{"compound": "CdPbTi₂", "space_group": "Pmmm, No. 47", "system": "-0.75% (001) biaxial strain", "method": "WC", "atomic volume [A^3/atom]": 19.0}
{"compound": "MoW", "space_group": "R3, No. 146", "system": "-1.2% (101̄0) biaxial strain", "method": "MACE-MPA-0 (machine-learned potential)", "total energy per atom referenced to zero strain [meV atom⁻¹]": 3.272, "average in-plane stress (tensile positive) [GPa]": -2.908}
{"compound": "CrNa₂NiO₄", "space_group": "Imma, No. 74", "method": "DFT (r2SCAN)", "maximum site-projected spin moment [Bohr magnetons]": 2.440}
{"compound": "MoSeTe", "system": "free-standing 2D crystal", "method": "LAK", "enthalpy of formation [eV per atom]": -0.39}
{"compound": "SiSn", "space_group": "P6̄m2, No. 187", "method": "DFT-PBEsol", "elastic stiffness c44 [GPa]": 25.79, "VRH Poisson's ratio": 0.259, "calculated Vickers hardness (empirical relation) [GPa]": 5.388, "polycrystalline longitudinal sound velocity [km/s]": 4.918, "polycrystalline transverse sound velocity [km/s]": 2.804, "Debye temperature (elastic) [K]": 309.8}
{"compound": "GeInNaS₄", "space_group": "P6₃, No. 173", "system": "at 8 GPa", "method": "GLLB-SC", "me* [m_e]": 0.20}
{"compound": "CoF₄Fe", "space_group": "Cmmm, No. 65", "system": "-2.4% uniaxial deformation along [010]", "method": "vdW-DF-C09", "atomic volume [A^3/atom]": 11.5}
{"compound": "CdZrO3", "space_group": "Pm-3m", "method": "DFT-PBEsol", "atomic volume [A^3/atom]": 13.7}
{"compound": "cubic perovskite lead metagermanate", "method": "DFT (LDA)", "cell length a [Å]": 3.808, "calculated density [g/cm3]": 9.858, "⟨dNN⟩ [Å]": 2.062, "measured": "PbGeO3 (phase not stated): density = 6.54 g/cm³ (single crystal)"}
{"compound": "N₄O₄Ta₃V", "space_group": "Cm, No. 8", "system": "+3% uniaxial deformation along [010]", "method": "DFT (r2SCAN)", "cell length a [Å]": 12.72, "b-axis length [Å]": 3.972, "lattice parameter c [Å]": 6.544, "calculated density [g/cm3]": 7.500, "⟨dNN⟩ [Å]": 1.902, "shortest Ta–neighbor distance in the first coordination shell [Å]": 1.863}
{"compound": "titanium(IV) oxide", "space_group": "Fd3̄m, No. 227", "system": "uniaxial ε_[001] = -2.4%, ε⊥ = 0", "method": "DFT-PBE", "wavenumber of the lowest-lying optical phonon at the Brillouin zone centre (negative if imaginary) [cm-1]": -85.42, "average high-frequency dielectric constant": 3.204, "direction-averaged n(0)": 1.790, "birefringence n∥ − n⊥ relative to the optic axis": -0.023, "measured": "unstrained TiO2 (phase not stated): refractive index = 2.71 (polymorph), size of the birefringence = 0.287 (single crystal); unstrained TiO2 (rutile, P42/mnm): electronic permittivity = 7.33 (low temperature)"}
{"compound": "dihafnium sulfide", "space_group": "P6₃/mmc, No. 194", "system": "-1.6% (0001) biaxial strain", "method": "DFT-PBEsol", "D(E) averaged from about 0.2 eV below to about 0.2 eV above EF [states/eV per atom]": 0.448, "total energy per atom referenced to zero strain [meV atom⁻¹]": 7.643, "average in-plane stress (tensile positive) [GPa]": -3.943}
{"compound": "Bi₂MgTiZr₂", "space_group": "Immm, No. 71", "system": "+2% (001) biaxial strain", "method": "DFT-PBE", "d_max from Ti to its first coordination shell [Å]": 3.109, "out-of-plane strain ε⊥ for the (001) orientation [%]": -1.328}
{"compound": "indium mononitride", "method": "PBEsol+D3(BJ)", "remark": "without LO-TO splitting", "maximum zone-center phonon frequency (no LO-TO splitting) [cm-1]": 560, "measured": "InN (F-43m): highest zone-centre phonon = 457 cm⁻¹ (film, Raman scattering)"}
{"compound": "moschelite (dimercury diiodide)", "method": "HSE03", "calculated direct band gap [eV]": 2.453}
{"compound": "Ga₃In₂N₅", "space_group": "C2, No. 5", "method": "PBE+D3", "calculated band gap Eg [eV]": 0.62, "measured": "Ga3In2N5 (alloy, P63mc): band gap = 2.05 eV (film, optical transmission)"}
{"compound": "Ge3Bi2Te6", "space_group": "R3m", "system": "-1.6% biaxial strain in the (0001) plane", "method": "rev-vdW-DF2", "cell length a [Å]": 4.209, "lattice parameter c [Å]": 65.08, "calculated density [g/cm3]": 6.991, "⟨dNN⟩ [Å]": 2.950, "shortest Te–neighbor distance in the first coordination shell [Å]": 2.820, "d_max from Te to its first coordination shell [Å]": 3.260, "measured": "unstrained Ge3Bi2Te6 (R3m): density = 7.15 g/cm³ (directly measured density); unstrained Ge3Bi2Te6 (R3m): a = 4.273 Å (powder X-ray diffraction)"}
{"compound": "Al₂BInP₄", "space_group": "P3m1, No. 156", "system": "uniaxial ε_[0001] = +1.5%, ε⊥ = 0", "method": "GFN1-xTB (tight binding)", "wavenumber of the lowest-lying optical phonon at the Brillouin zone centre (negative if imaginary) [cm-1]": 45.40}
{"compound": "Cd₃Te₄Zn", "space_group": "P3m1, No. 156", "method": "DFT-PBE", "wavenumber of the lowest-lying optical phonon at the Brillouin zone centre (negative if imaginary) [cm-1]": 23.12}
{"compound": "NbP₂Ta", "space_group": "Pc, No. 7", "system": "Pc atomic arrangement with 38% mixed pairs", "method": "PET-OMAD-S (machine-learned potential)", "atomic volume [A^3/atom]": 15.5}
{"compound": "Al₂MnNi", "space_group": "P4/mmm, No. 123", "method": "DFT-PBEsol", "D(E) averaged from about 0.2 eV below to about 0.2 eV above EF [states/eV per atom]": 0.571, "avg. Fermi velocity vF [10⁵ m/s]": 3.495, "DOS spin polarization near EF [%]": -42.49, "maximum site-projected spin moment [Bohr magnetons]": 1.096}
{"compound": "Ba₂CaMoO₆", "space_group": "I4/m, No. 87", "method": "DFT (LDA)", "atomic volume [A^3/atom]": 14.1, "measured": "Ba2CaMoO6 (Fm-3m): volume = 14.71 Å³/atom (diffraction)"}
{"compound": "LuLaTe6", "system": "sheet, +2.4% biaxial strain in its plane", "method": "DFT (LDA)", "vacuum work function [eV]": 5.33}
{"compound": "CaGeHgSb₂", "space_group": "P6̄m2, No. 187", "system": "-2.4% (0001) biaxial strain", "method": "r2SCAN+rVV10", "D(E) averaged from about 0.2 eV below to about 0.2 eV above EF [states/eV per atom]": 0.434}